DFT results

At the r²SCAN+U level, CsCr3O8 in P-3 shows a K0 of 21 GPa. According to HSE06 fit to orders, Monte Carlo, Cr2SeSI2 in P21/m (transition: Curie) (remark: from a model that lacks a coupling along its rows) has a TC (HSE06, energy mapping) of 189 K. At the r2SCAN level, Ta₂MgN₄ in Cc, #9 shows a K0 of 177 GPa. According to r2SCAN, V₅Ba₂SbAs₄ in I4/m, #87 has a ρ of 5.38 g/cm3, a formation energy with respect to competing phases of 115 meV per atom, an energy of cohesion of 4.17 eV/atom and a DOS at the Fermi level of 0.18 per eV per atom. At the r2SCAN level, LiBC₂O₆ in C2, #5 shows a ρ of 2.15 g/cm3, a formation energy with respect to competing phases of 25 meV per atom and an energy of cohesion of 5.81 eV/atom. At the r2SCAN level, the (103) surface plane of Mg₂LaH₇ in P4₁2₁2, #92 shows a γ_surf of 0.69 J/m^2. At the r²SCAN+rVV10 level, the (11-20) surface of InSn3Sb in R3m shows a work function of 4.42 eV. At the r²SCAN+rVV10 level, Ag2ScCl7 in P-1 shows a ρ of 3.47 g/cm3, a formation energy with respect to competing phases of 24 meV per atom and an energy of cohesion of 3.30 eV/atom. At the r²SCAN+U level, Fe₂CaO₃ in Pmmn, #59 shows a shear modulus of 31 GPa and a Young's modulus E of 81 GPa. According to r2SCAN, HfCu₂O₄ in P1̄, #2 has a largest atomic magnetic moment of 0.60 μB and an energy of the lowest non-ferromagnetic order relative to the ferromagnetic state of -36 meV per magnetic atom. According to r²SCAN+U, In₂Ni₂O₅ in P1̄, #2 has a cell volume per atom of 11.7 Å3/atom. At the r2SCAN level, YReFe2B2 in R-3m shows a formation enthalpy of -0.26 eV/atom. At the r2SCAN level, YThCo2Sn2 in P4/nmm shows a formation enthalpy of -0.48 eV/atom. According to r2SCAN, Li₂Se in C2/m, #12 has a cell volume per atom of 18.1 Å3/atom. As measured, Li2Se (Fm-3m) has a volume of 18.05 Å³/atom (diffraction). At the HSE06 level, TiLaBaS₄ in P4/nmm, #129 shows a calculated bandgap of 1.41 eV. According to r²SCAN+U+rVV10, CoSnF7 in P21 has a cell volume per atom of 11.8 Å3/atom. According to a learned potential, at 300 K with vibrations, on a structure that the potential relaxed and DFT didn't, OsTc₅Re₃Ge in Pm, #6 has a finite-temperature volume V at 300 K (MLIP, vibrations included) of 14.32 Å3/atom. According to r2SCAN, SnCoGe in P2₁, #4 has a total magnetic moment per atom of 0.02 μB per atom. According to r2SCAN, the (112) surface plane of monoclinic GaTlSe₂ in C2/c, #15 (remark: perhaps lowered by a distortion) has a γ_surf of 0.25 J/m^2. According to r²SCAN+rVV10, the (211) surface of CsCu2F6 in I41/amd (remark: perhaps lowered by a distortion) has a γ_surf of 0.63 J/m^2. According to r2SCAN, AlNiSi₂P₄ in I4̄2m, #121 has a total magnetic moment per atom of 0.00 μB per atom. At the r2SCAN level, MgSmBa₂N₃ in P3m1, #156 (remark: 4f moments left out; the magnetic order is undecided) shows a largest atomic magnetic moment of 0.14 μB, a μ0M of 0.01 T and an absolute DOS spin polarization at EF of 8 %. According to r2SCAN, AlVTi₂ in Fm3̄m, #225 has a ρ of 4.51 g/cm3, a formation energy with respect to competing phases of 25 meV per atom, an energy of cohesion of 4.67 eV/atom and a DOS at the Fermi level of 0.54 per eV per atom. According to r²SCAN+rVV10, BaNaB₁₁C in Imm2, #44 has a formation energy with respect to competing phases of 39 meV per atom. According to HSE06, FeCuSi₂N₄ in Pc, #7 has a calculated bandgap of 1.99 eV. At the r2SCAN level, Cu2V6O15 in P-1 shows a formation enthalpy of -2.29 eV/atom. At the r²SCAN+U level, TiInF₄ in Pnma, #62 (remark: the magnetic order is undecided) shows a total magnetic moment per atom of 0.17 μB per atom. At the r2SCAN level, the (016) surface of Y2CrNiSi4 in Pmmn shows a γ_surf of 1.46 J/m^2. According to PBEsol+DMFT at 600 K with J = 0.1 eV and a fixed double counting, NbKTe₂ in R3̄m, #166 (j: 0.1, double counting: fixed, bands: pbesol, kelvin: 600) has a magnetic-ion contribution to the states at the poorer edge of the DMFT gap (0 if there is no gap or a wide band sets it) of 0.00 %. At the r²SCAN+rVV10 level, Ca₃Li₃NaB₂₁AsF in P4/mmm, #123 shows a ρ of 2.50 g/cm3, a formation energy with respect to competing phases of 51 meV per atom, an energy of cohesion of 5.56 eV/atom and a DOS at the Fermi level of 0.04 per eV per atom. According to r2SCAN, Mo₃Sr₅O₁₂ in P2₁/c, #14 has a largest atomic magnetic moment of 0.54 μB, a μ0M of 0.00 T and an absolute DOS spin polarization at EF of 0.00 %. At the r²SCAN+rVV10 level, Ta₂IrO₇ in P1, #1 shows a total magnetic moment per atom of 0.00 μB per atom.